DFT results

At the hybrid DFT (HSE06) level, hexagonal KCd(CO₃)F (space group P6̄c2, hexagonal) shows a calculated bandgap energy of 5.0 eV. As measured, KCd(CO3)F (P-6m2) has an optical gap of 5.11 eV (powder, diffuse reflectance). At the hybrid DFT (HSE06) level, SrAl2C2 (space group P-3m1) shows a calculated bandgap energy of 1.1 eV. According to DD-RSH-CAM with spin-orbit coupling, demicheleite-(Cl) (bismuth sulfochloride) has a calculated bandgap energy of 2.2 eV. Measurements on it find a band gap of 1.9 eV (powder). According to r2SCAN+U, Cs2CrF4 (space group Immm) has a calculated bandgap energy of 1.5 eV.